DFT results

When cubic perovskite FeSrO₃ (space group Pm3̄m) is calculated with r2SCAN meta-GGA, the density of electronic states g(E) within roughly 0.4 eV on either side of the Fermi level is 0.165 states/eV per atom, the spin polarization around the Fermi energy is 11.24 % and the highest spin moment of any atom is 3.291 μ_B. In experiments on it, the ordered moment is 2.96 μB (cubic perovskite, single crystal, for Fe, 2 K, single-crystal neutron diffraction).
We ran DFT (PBEsol) on a neutral manganese monovacancy (V_Mn) in a sheet of MnCa₂I₆ (36-atom simulation cell) and found that its total spin magnetic moment of the cell is 13 μ_B and its highest spin moment of any atom is 4.080 μ_B.
We ran HISS on a (112̄0) slab of trigonal Zn₂MgO₃ (space group P3̄m1) (7.5 Å slab) and found that its electron affinity is 3.29 eV.
We ran HSEsol on a (0 1 0) slab of monoclinic ZnMg₂Te₃ (space group Cc) (20.1 Å slab) and found that its theoretical band gap E_g is 2.88 eV.
We ran PET-MAD-S 1.6 (machine-learned potential) on a (1 0 0) slab of tetragonal Mo₃WNb (space group I4mm) (9.5 Å slab) and found that its surface energy σ is 3.39 J/m^2.
When orthorhombic SnSb₃ (space group Pmm2) is calculated with HSEsol (remark: doubtful: the cell may not be fully relaxed), the density of electronic states g(E) within roughly 0.4 eV on either side of the Fermi level is 0.418 states/eV per atom.
When an atomically thin sheet of monoclinic Hf₃Se₄Te₂ (space group C2/m) (2 layers thick) is calculated with optB88-vdW, the electron affinity is 5.05 eV.
We ran HISS+SOC on a (1 0 0) slab of orthorhombic Zn₂Cd₂MgS₅ (space group Imm2) (7.9 Å slab) (remark: doubtful: it includes the strain energy of another functional's geometry) and found that its surface energy σ is 0.50 J/m^2.
We ran r2SCAN meta-GGA on orthorhombic Sc₅SbAs₃S (space group Imm2) and found that its formation energy is -1.60 eV atom⁻¹.
We ran DFT (PBEsol) on a (1 0 0) slab of tetragonal SnTiZr (space group I4/mmm) (4.0 Å slab) (remark: doubtful) and found that its net spin moment is 0.32 μB per atom.
When a substitutional aluminum impurity at the platinum site (Al_Pt) (site 3 of 4) in tetragonal AuPt₉Fe₂ (space group P4/mmm) (1 out of 36) is calculated with r2SCAN meta-GGA, the substitution energy E_sub is -1.93 eV.
When an atomically thin sheet of monoclinic SbSe₂ (space group C2/m) (1L) is calculated with rev-vdW-DF2, the theoretical direct band gap is 1.350 eV.
We ran PET-MAD-S 1.6 (machine-learned potential) on orthorhombic Nb₂TaTi₃GeSi₂ (space group Amm2) and found that its polycrystalline transverse sound velocity is 3.450 km/s and its Debye temperature (elastic) is 453.8 K.
When hexagonal W₅Nb₂C₇ (space group P6̄m2) is calculated with rVV10, the density of electronic states g(E) within roughly 0.4 eV on either side of the Fermi level is 0.358 states/eV per atom.
When a (101̄0) slab of hexagonal Ga₃PtSr₃Ge₂ (space group P6̄2m) (12.4 Å slab) is calculated with HSE12s, the density of electronic states g(E) within roughly 0.2 eV on either side of the Fermi level is 0.441 states/eV per atom.
When a (0 0 1) slab of tetragonal PbCs₂Cl₂Br₂ (space group I4/mmm) (8.9 Å slab) is calculated with HISS+SOC, the E_vac − E_VBM is 5.70 eV.